Simulation summary

Task: estimate the DFT (PBEsol) result for Co4GeSi3 [R3].
Answer: average volume per atom 11.0 Å³ per atom

Task: estimate the SevenNet-l3i5 (machine-learned potential) result for NdAlGe [I41md] (+1.2% biaxial strain in the (001) plane).
Answer: average volume per atom 22.8 Å³ per atom

Task: estimate the PET-OMAD-S+D3(BJ) (machine-learned potential) result for AgAlCl2Br2 [Cm].
Answer: polycrystalline shear modulus in the Voigt-Reuss-Hill approximation 12.51 GPa and VRH-averaged elastic modulus E 32.32 GPa

Task: estimate the DFT (PBEsol) result for HgZnS2 [P2] (-2.4% uniaxial strain along [001]).
Answer: lattice parameter a 6.878 Å, length of lattice vector b 3.932 Å, unit-cell parameter c 8.740 Å, ρ 6.958 g/cm³, mean NN distance 2.374 Å and distance from sulfur to the closest atom in its first coordination shell 2.290 Å

Task: estimate the DFT-LDA result for AgZr2 [I4/mmm].
Answer: average DOS within approximately ±0.2 eV of the Fermi level 0.660 states/eV per atom and mean Fermi speed 4.139 10⁵ m/s

Q: What does DFT-LDA give for aragonite-type PbCO3 (remark: doubtful)?
A: The hole effective mass (harmonic mean over directions) is 1.696 m_0.

Task: estimate the DFT (PBEsol) result for Fe5Co2Pt2Ni [P4/mmm].
Answer: net magnetic moment μ 1.82 μB per atom

Q: What does DFT (PBEsol) give for ordered Ge0.75Sn0.25 [P-6m2]?
A: The calculated E_gap is 0.00 eV.

Task: estimate the SevenNet-l3i5 (machine-learned potential) result for WMo2N3 [P-6m2] (uniaxial [0001] strain of -2%).
Answer: strain energy Es 5.987 meV per atom and uniaxial stress (tension positive) -9.198 GPa

Task: estimate the WC result for VWN2 [P-6m2].
Answer: average DOS within approximately ±0.4 eV of the Fermi level 0.359 states/eV per atom

Q: What does SevenNet-0 (machine-learned potential) give for GaAlNP [P3m1]?
A: The heat of formation is -0.47 eV per atom.

Q: What does DFT (PBE) give for rock-salt NbC?
A: The average volume per atom is 11.4 Å³ per atom.
In experiments on it, the volume is 11.16 Å³/atom (diffraction).

Task: estimate the DFT (PBE) result for 8H-ZnS (uniaxial [0001] strain of -0.75%).
Answer: lattice parameter a 3.853 Å, unit-cell parameter c 24.96 Å, ρ 4.035 g/cm³, mean NN distance 2.349 Å, distance from sulfur to the closest atom in its first coordination shell 2.348 Å and distance from sulfur to the furthest atom in its first coordination sphere 2.355 Å
In the lab, unstrained ZnS (8H, P63mc) shows a = 3.82, c = 24.96 Å. In the lab, unstrained ZnS (phase not stated) shows a density of 4 g/cm³.

Task: estimate the SevenNet-0 (machine-learned potential) result for Ba3Y2O5F2 [I4/mmm].
Answer: frequency of the lowest Γ-point optical mode (negative values denote imaginary frequencies) -54.44 cm^-1

Task: estimate the DFT (PBE) result for ordered Sn0.2Si0.8C [I-4m2].
Answer: electron band mass 0.30 m_0

Q: What does PET-OMat-S (machine-learned potential) give for TiCoNiSi6 [P3m1] (+2% uniaxial strain along [11-20])?
A: The average volume per atom is 14.3 Å³ per atom.

Task: estimate the WC result for CrSe [P6_3/mmc].
Answer: average DOS within approximately ±0.2 eV of the Fermi level 0.883 states/eV per atom, mean Fermi speed 2.855 10⁵ m/s and largest local magnetic moment (spin contribution) 2.736 μB
Experiment gives CrSe (P63/mmc) an ordered moment of 2.9 μB (powder, for Cr, in the basal plane, neutron diffraction).

Task: estimate the DFT (PBEsol) result for KLaO2 [R-3m] (in the unit cell of KGdO2).
Answer: frequency of the lowest Γ-point optical mode (negative values denote imaginary frequencies) 112.1 cm^-1

Q: What does SevenNet-l3i5 (machine-learned potential) give for a nanosheet of NbWSe4?
A: The heat of formation is -0.70 eV per atom.

Task: estimate the PBE+rVV10L result for ordered Ta0.5Nb0.5P [P-6m2] (at a pressure of 4 GPa).
Answer: average DOS within approximately ±0.2 eV of the Fermi level 0.167 states/eV per atom and mean Fermi speed 3.697 10⁵ m/s

Q: What does DFT (PBE) give for Ti2TaVSi8 [C222]?
A: The average DOS within approximately ±0.4 eV of the Fermi level is 0.329 states/eV per atom.

Task: estimate the DFT (r2SCAN) result for Mn3Ir [P6_3/mmc] ((10-10)-plane biaxial strain: +2.4%).
Answer: average DOS within approximately ±0.2 eV of the Fermi level 1.130 states/eV per atom

Q: What does DFT-LDA give for D03 Cu3Al?
A: The calculated E_gap is 0.00 eV.

Task: estimate the DFT-LDA result for 1T-TaSe2 [P-3m1].
Answer: average DOS within approximately ±0.2 eV of the Fermi level 0.515 states/eV per atom and mean Fermi speed 5.340 10⁵ m/s